Simulation summary

Q: What does DFT-PBE give for Ni4SiGe3 (R3, no. 146)?
A: The density of states at the Fermi level is 0.324 states/eV per atom.

Q: What does DFT (LDA) give for CSi3 (P3m1, no. 156)?
A: The density of states at the Fermi level is 0.246 states/eV per atom and the mean Fermi velocity is 5.405 10⁵ m/s.

Task: estimate the optB86b-vdW result for VMoSe3S (P3m1, no. 156).
Answer: density of states at the Fermi level 0.260 states/eV per atom, spin polarisation near the Fermi level -25.67 % and largest spin moment on one atom 0.797 μB

Q: What does LDA (VWN) give for Ni (Fm-3m)?
A: The density of states at the Fermi level is 1.694 states/eV per atom, the mean Fermi velocity is 2.895 10⁵ m/s, the spin polarisation near the Fermi level is -80.78 % and the largest spin moment on one atom is 0.659 μB.
Experimentally, it has an ordered moment of 0.62 μB (for Ni, neutron scattering).

Q: What does DFT-PBE give for Ta3Ni3Ge2Si (P-6, no. 174)?
A: The density of states at the Fermi level is 0.833 states/eV per atom.

Task: estimate the LDA (VWN) result for MoVSi2 (Cmmm) (on the lattice of TiVSi2).
Answer: density of states at the Fermi level 0.830 states/eV per atom and mean Fermi velocity 4.687 10⁵ m/s

Q: What does DFT-PBEsol give for SnGe (F-43m)?
A: The density of states at the Fermi level is 0.040 states/eV per atom, the shear modulus (Hill average) is 30.29 GPa, the Young's modulus (Hill average) is 76.17 GPa and the energy relative to the C2/m structure is -53.98 meV/atom.

Q: What does DFT-PBEsol give for SnPbGe2 (P-4m2, no. 115) (under uniaxial strain of -2% in the [001] direction) (remark: doubtful: the k-mesh, or the interpolation on it, may be too coarse)?
A: The density of states at the Fermi level is 0.109 states/eV per atom.

Q: What does PBE+D3(BJ) give for ReWS2Se2 (P-6m2, no. 187)?
A: The density of states at the Fermi level is 0.407 states/eV per atom.

Q: What does WC give for CdAuSb (P4/nmm, no. 129)?
A: The density of states at the Fermi level is 0.283 states/eV per atom.

Task: estimate the vdW-DF2 result for Ga2HgSn (Cm, no. 8) (lattice fixed to that of HgPb2Sn).
Answer: density of states at the Fermi level 0.498 states/eV per atom

Task: estimate the WC result for vanadium(IV) carbide (Fm-3m, no. 225) (lattice fixed to that of TaC).
Answer: density of states at the Fermi level 0.806 states/eV per atom, mean Fermi velocity 3.562 10⁵ m/s and largest spin moment on one atom 0.000 μB

Q: What does DFT-PBEsol give for SrRuO3 (Imma) (at 5 GPa)?
A: The density of states at the Fermi level is 0.477 states/eV per atom, the spin polarisation near the Fermi level is -0.35 %, the largest spin moment on one atom is 1.162 μB and the enthalpy relative to the Cmcm structure is -32.58 meV/atom.
In the lab, SrRuO3 (perovskite, Pnma) at ambient pressure shows an ordered moment of 1.4 μB (for Ru, neutron diffraction).

Q: What does DFT-PBE give for AuSbS2 (C2/m, no. 12) (at 1.5 GPa)?
A: The density of states at the Fermi level is 0.232 states/eV per atom and the mean Fermi velocity is 7.951 10⁵ m/s.

Task: estimate the DFT-PBE result for B1 zirconium(III) nitride (under uniaxial strain of +2% in the [001] direction).
Answer: density of states at the Fermi level 0.348 states/eV per atom, mean Fermi velocity 9.785 10⁵ m/s, energy relative to the unstrained cell 6.698 meV/atom and uniaxial stress, positive in tension 8.708 GPa

Task: estimate the DFT-PBE result for FeCoNi (I4mm, no. 107) (at 16 GPa).
Answer: density of states at the Fermi level 1.168 states/eV per atom, mean Fermi velocity 2.618 10⁵ m/s, spin polarisation near the Fermi level -67.16 % and largest spin moment on one atom 2.426 μB